{"formula": "ZnCoO2", "sg": "P3m1", "xc": "LDA", "remark": "doubtful", "DOS within ~0.4 eV of EF [states/eV per atom]": 0.642, "degree of spin polarisation around EF [%]": -54.88}
{"formula": "Cu2NI", "sg": "I-4m2", "case": "at 2 GPa", "xc": "LDA", "DOS within ~0.2 eV of EF [states/eV per atom]": 0.665, "average band velocity magnitude at EF [10⁵ m/s]": 3.572}
{"formula": "rhodochrosite (MnCO3)", "sg": "R-3c", "xc": "rSCAN", "remark": "not the ground state", "magnetic moment per atom [Bohr magnetons per atom]": 1.00}
{"formula": "WMoS4", "case": "sheet, +1.5% biaxial strain in its plane", "xc": "Stillinger-Weber (force field)", "energy relative to the unstrained structure [meV atom⁻¹]": 5.532, "mean normal membrane stress (tension positive) [N/m]": 2.018}
{"formula": "cubic Laves phase dysprosium dialuminide", "xc": "r²SCAN", "magnetic moment per atom [Bohr magnetons per atom]": 1.64, "measured": "saturation moment per atom = 3.317 μB (2 K, SQUID magnetometry)"}
{"formula": "beta-PbLi", "sg": "Pm-3m", "xc": "r²SCAN+D3(BJ)", "DOS within ~0.2 eV of EF [states/eV per atom]": 0.319, "average band velocity magnitude at EF [10⁵ m/s]": 15.03, "modulus of rigidity (Hill average) [GPa]": 13.30, "polycrystalline Young's modulus (Hill) [GPa]": 35.85, "elastic constant C11 [GPa]": 49.87, "elastic constant C12 [GPa]": 33.70}
{"formula": "Ru2ThSi2", "sg": "I4/mmm", "xc": "AM05", "volume [Å^3/atom]": 16.8}
{"formula": "Cu3Sr2O4I2", "sg": "I4/mmm", "xc": "GGA-PBEsol", "theoretical bandgap [eV]": 0.00}
{"formula": "Ni2GdDyB8", "sg": "I4/mmm", "xc": "PBE+U", "formation energy per atom [eV atom⁻¹]": -0.57}
{"formula": "SrMg2Sb2", "sg": "P-3m1", "xc": "MACE-MPA-0 (machine-learned potential)", "volume [Å^3/atom]": 30.7, "measured": "volume = 29.96 Å³/atom (diffraction)"}
{"formula": "ordered Si0.25Ge0.75C", "sg": "P-43m", "case": "+3% (111) biaxial strain, out-of-plane dimension fixed", "xc": "LDA", "energy relative to the unstrained structure [meV atom⁻¹]": 32.37, "average in-plane stress (tensile positive) [GPa]": 14.41}
{"formula": "TaLi2SbO6", "sg": "R3", "case": "pressure: 9 GPa", "xc": "GGA-PBE", "unit cell dimension a [angstrom]": 5.073, "c-axis lattice parameter [angstrom]": 13.62, "ρ_calc [g/cm^3]": 6.773, "mean NN distance [angstrom]": 1.942, "distance from antimony to the closest atom in its first coordination shell [angstrom]": 1.959, "d_max from Sb to its first coordination shell [angstrom]": 2.008}
{"formula": "Cd5S2SeTe2", "sg": "R3m", "case": "+2% biaxial strain in the (0001) plane", "xc": "GGA-PBEsol", "energy relative to the unstrained structure [meV atom⁻¹]": 5.199, "average in-plane stress (tensile positive) [GPa]": 1.561}
{"formula": "PdPtMg2", "sg": "Fm-3m", "case": "+1% strain applied along the [111] axis", "xc": "EAM (force field)", "energy relative to the unstrained structure [meV atom⁻¹]": 1.131, "applied uniaxial stress (σ > 0 for tension) [GPa]": 2.013}
{"formula": "R8 germanium", "xc": "LDA", "remark": "doubtful: the average over energy may be far from the value at the Fermi level itself, and can even change the other way", "DOS within ~0.2 eV of EF [states/eV per atom]": 0.146}
{"formula": "ordered K0.5Li0.5TaO3", "sg": "R32", "case": "pressure: 1.5 GPa", "xc": "PET-MAD-S 1.6+D3(BJ) (machine-learned potential)", "volume [Å^3/atom]": 11.8}
{"formula": "RuSi2", "sg": "Fm-3m", "case": "constrained to the CoSi2 lattice", "xc": "LDA", "DOS within ~0.2 eV of EF [states/eV per atom]": 0.607, "average band velocity magnitude at EF [10⁵ m/s]": 6.475}
{"formula": "Ge3SeTe2", "sg": "C2/m", "xc": "r²SCAN", "unit cell dimension a [angstrom]": 7.166, "unit-cell parameter b [angstrom]": 12.43, "c-axis lattice parameter [angstrom]": 7.164, "ρ_calc [g/cm^3]": 6.099, "mean NN distance [angstrom]": 2.883, "∠(a, c) of the conventional cell [degrees]": 109.5}
{"formula": "SnHfO4", "sg": "P21/m", "case": "P21/m chemical order, 60% hetero-pairs", "xc": "LAK", "theoretical bandgap [eV]": 3.92}
{"formula": "cubic strontium titanium trioxide", "sg": "Pm-3m", "case": "+1.6% equibiaxial strain in (001)", "xc": "TASK", "theoretical bandgap [eV]": 2.53, "measured": "unstrained SrTiO3 (Pm-3m): band gap = 3.2 eV (powder, photoelectrochemical photocurrent spectrum)"}
{"formula": "Co2RuPd2Si5", "sg": "P4mm", "xc": "GGA-PBE", "theoretical bandgap [eV]": 0.00}
{"formula": "ordered AlSe0.75S0.25", "sg": "P3m1", "case": "+1.6% equibiaxial strain in (0001)", "xc": "r²SCAN+D3(BJ)", "volume [Å^3/atom]": 24.6}
{"formula": "TaReS2Te2", "sg": "P-6m2", "xc": "HSEsol", "theoretical bandgap [eV]": 0.00}
{"formula": "Ni6PtCoSi4", "sg": "Pm", "xc": "GGA-PBE", "distance from cobalt to the closest atom in its first coordination shell [angstrom]": 2.325, "d_max from Co to its first coordination shell [angstrom]": 2.833}
{"formula": "ScInAsI", "sg": "P-6m2", "xc": "LDA", "formation energy per atom [eV atom⁻¹]": -0.73}
{"formula": "lithium gallium ditelluride", "sg": "R3m", "xc": "GGA-PBEsol", "volume [Å^3/atom]": 29.0}
{"formula": "PbHfBa2O6", "sg": "P4/mmm", "xc": "r²SCAN", "theoretical bandgap [eV]": 0.77}
{"formula": "Li4MgPbO4", "sg": "C2/m", "xc": "MACE-MPA-0 (machine-learned potential)", "B0 [GPa]": 72}
{"formula": "SnZrSe4", "sg": "P-3m1", "case": "+2% equibiaxial strain in (0001)", "xc": "r²SCAN+D3(BJ)", "energy relative to the unstrained structure [meV atom⁻¹]": 8.283, "average in-plane stress (tensile positive) [GPa]": 2.526}
{"formula": "TaNb2N3", "sg": "C2/m", "xc": "r²SCAN", "distance from tantalum to the closest atom in its first coordination shell [angstrom]": 2.088, "d_max from Ta to its first coordination shell [angstrom]": 2.201}
{"formula": "CoAg3O3", "sg": "P42/mnm", "xc": "PBE+U", "unit cell dimension a [angstrom]": 10.39, "c-axis lattice parameter [angstrom]": 3.806}
{"formula": "InGa2AlO6", "sg": "R3", "case": "-2% uniaxial strain along [0001]", "xc": "GGA-PBE", "average transverse strain [%]": 0.435}